Calculated properties

Q: What does r2SCAN+rVV10 give for CrCl3 (R-3c)?
A: The net spin moment is 0.75 Bohr magnetons per atom.
As measured, CrCl3 (rhombohedral low-temperature phase, R-3) has a saturation moment per atom of 0.75 μB (in a saturating field, 2 K, magnetization).

Task: estimate the DFT-PBE result for CaSnGeF6 (Pmn21).
Answer: net spin moment 0.00 Bohr magnetons per atom

Task: estimate the DFT-r2SCAN result for MgZrPt2 (P4/mmm).
Answer: crystallographic density Dx 12.00 g/cc, formation energy with respect to competing phases 76 meV/atom, atomization energy per atom 5.67 eV/atom and DOS(EF) 0.52 per eV per atom

Q: What does DFT-PBE give for TlTe (I4/mcm)?
A: The E_form is -0.19 eV/atom.

Q: What does DFT-r2SCAN give for V4NiZnB4 (Pmm2)?
A: The crystallographic density Dx is 6.44 g/cc, the formation energy with respect to competing phases is 106 meV/atom, the atomization energy per atom is 5.64 eV/atom and the DOS(EF) is 0.55 per eV per atom.

Q: What does PBEsol, quasi-harmonic to first order give for PbMgO3 (R3c)?
A: The αL (directional mean, 300 K, PBEsol) is 9.0 ppm/K, the mean linear CTE (300–1000 K, PBEsol) is 10.8 ppm/K, the mode-averaged Grüneisen parameter at 300 K calculated with the PBEsol functional is 1.21 and the isochoric thermal pressure coefficient at 300 K calculated with the PBEsol functional is 3.29 MPa/K.

Q: What does DFT-PBE give for YNi4In (F-43m)?
A: The mean atomic volume is 14.7 Å³/atom.

Q: What does r2SCAN+U give for Sr2Fe2O5 (P4/mmm)?
A: The crystallographic density Dx is 5.20 g/cc and the formation energy with respect to competing phases is 34 meV/atom.